Computed values

Within HISS, Ga4In2PSb5 [P3m1] is found to have an atomic volume of 28.7 Å³/atom.

Within LAK, HfRh2Sb2Zr [R3m] is found to have an atomic volume of 21.4 Å³/atom.

Within r²SCAN, CdIn2O6Sn [R-3] is found to have an atomic volume of 13.4 Å³/atom.

Cd2ZnSe3 [Imm2] was studied in PET-OMat-S (machine-learned potential), where its atomic volume equals 27.7 Å³/atom.

AlIn4P4Sb [Imm2] was studied in PET-OMAD-S (machine-learned potential), where its atomic volume equals 25.9 Å³/atom.

Al2AsIn2Sb3 [P-4m2] was studied in r²SCAN+SOC, where its atomic volume equals 30.5 Å³/atom.

Within r²SCAN+SOC, Rh3Zr [R-3m] is found to have an atomic volume of 15.2 Å³/atom. Experiment gives Rh3Zr (Pm-3m) a volume of 15.06 Å³/atom (diffraction).

Within LDA, As2BaCa [P-6m2] is found to have an atomic volume of 29.4 Å³/atom.

BaFe2P4Rh2Sr [C222] was studied in SevenNet-0 (machine-learned potential), where its atomic volume equals 18.7 Å³/atom.

AgAuCdS4Si [I-4] was studied in Hartree-Fock, where its atomic volume equals 25.0 Å³/atom.

Within r²SCAN+SOC, Hg3Se2Te2Zn [R3m] is found to have an atomic volume of 30.5 Å³/atom.

A15 AuV3 [Pm-3n] was studied in PET-OMat-S (machine-learned potential), where its atomic volume equals 14.5 Å³/atom. Measurements on AuV3 (Pm-3m) find a volume of 15.57 Å³/atom (diffraction).

Be2CdS5Zn2 [R3m] (pressurized to 4 GPa) was studied in mBEEF (remark: doubtful: the cell isn't fully relaxed), where its atomic volume equals 17.8 Å³/atom.

TlSe-type InGaSe2 [I4/mcm] was studied in SCAN+rVV10, where its atomic volume equals 25.4 Å³/atom.

Within HSE06+D3, Bi2OS2 [P4/nmm] ((110) plane strained biaxially by -1.5%) is found to have an atomic volume of 21.0 Å³/atom.

Hf2C [P-3m1] was studied in r²SCAN, where its atomic volume equals 16.5 Å³/atom.